Simulation summary

Formula, Symmetry, System, Theory, Remark, Result, measured
TiNbCSi, R3m, -, PBEsol, -, average DOS within approximately ±0.2 eV of the Fermi level 0.585 states/eV per atom; Fermi velocity averaged over the Fermi surface 4.244 10⁵ m/s, -
Ge7Sn, P3m1, +1.5% biaxial strain in the (0001) plane, GFN1-xTB (tight binding), without LO-TO splitting, ω_max(Γ) 250 1/cm, "Ge0.875Sn0.125 (alloy, diamond cubic, biaxially strained, Fd-3m): highest zone-centre phonon = 295 cm⁻¹ (film, 125 K, Raman spectroscopy)"
hexagonal Ni2In, -, -, PW91, "doubtful: the average over energy may be far from the value at the Fermi level itself, and can even change the other way", average DOS within approximately ±0.2 eV of the Fermi level 0.655 states/eV per atom, -
Ca2CoAg, P4/mmm, -2% biaxial strain in the (001) plane, MACE-MPA-0 (machine-learned potential), -, ΔE vs. the undeformed cell 3.703 meV atom⁻¹; ⟨σ∥⟩ (tension positive) -1.331 GPa, -